Simulation summary

MACE-MPA-0 (machine-learned potential) gives In2CuGa3O6 [C2/m] a V/N of 12.7 Å3/atom.
BEEF-vdW gives Sc3GaSe4Te2 [C2] a V/N of 27.6 Å3/atom.
PBEsol gives In2NP [P3m1] (remark: without LO-TO splitting) a maximum zone-center phonon frequency (no LO-TO splitting) of 523 cm⁻¹.
SevenNet-0 (machine-learned potential) gives Sr4Cd4SiGe3 [I4mm] (using the Ca4Cd4SiGe3 cell parameters) (remark: without LO-TO splitting) a maximum zone-center phonon frequency (no LO-TO splitting) of 224 cm⁻¹.
PBEsol gives Heusler MgNi2In [Fm-3m] a density of electronic states g(E) within roughly 0.2 eV on either side of the Fermi level of 0.597 states/eV per atom and an average band velocity magnitude at EF of 5.697 10⁵ m/s.
HSE06 predicts that LaZrNi2 [Amm2] has a calculated band gap Eg of 0.00 eV.
PBEsol predicts that ordered Sr0.5Ca0.5Hg2 [Cm] (remark: doubtful: the reference from which the result counts may be unsound) has an energy of mixing ΔE_mix (reference states: CaHg2 and SrHg2, both in space group Imma) of 6.974 meV atom⁻¹.
PBEsol predicts that Y2IrNi3 [R-3m] has a lowest Γ-point phonon frequency excluding acoustic modes (imaginary reported as negative) of 106.8 cm⁻¹, a phonon-limited basal-plane resistivity at 300 K of 38.70 uOhm cm, a ρc (phonon-limited, 300 K) of 38.78 uOhm cm, an EPC constant λ of 0.471 and an electronic mean free path at T = 300 K of 3.421 nm.
WC gives LaCuIn3 [I4mm] a ΔHf of -0.37 eV per atom.
HSE12 gives IrRhPt10 [C2/m] (+4.5% (001) biaxial strain, out-of-plane dimension fixed) a density of electronic states g(E) within roughly 0.4 eV on either side of the Fermi level of 1.052 states/eV per atom, a total energy per atom referenced to zero strain of 97.28 meV atom⁻¹ and a mean in-plane normal stress in the tension-positive convention of 20.35 GPa.
rVV10 predicts that TlGaSSe [C2/m] (-1.5% uniaxial strain along [100]) has a total energy per atom referenced to zero strain of 0.636 meV atom⁻¹ and a σ_uniaxial (tensile > 0) of -0.510 GPa.
r²SCAN predicts that Sn3Si11 [R3m] has a calculated minimum vertical band gap of 0.501 eV.
LDA predicts that monoclinic HfO2 has a V/N of 11.1 Å3/atom. As measured, it has a volume of 11.53 Å³/atom (diffraction).
PBEsol gives HfTaCSb [P63mc] (using the HfZrCSb cell parameters) an electron-phonon resistivity at 300 K of 28.9 uOhm cm.
r²SCAN gives AgZn2InSe4 [I-42m] (ε_biax = -3% in the (001) plane) a V/N of 24.7 Å3/atom.
rev-vdW-DF2 gives Lu2RuNi3 [R-3m] (-3.6% (10-10) biaxial strain, out-of-plane dimension fixed) a density of electronic states g(E) within roughly 0.2 eV on either side of the Fermi level of 0.844 states/eV per atom.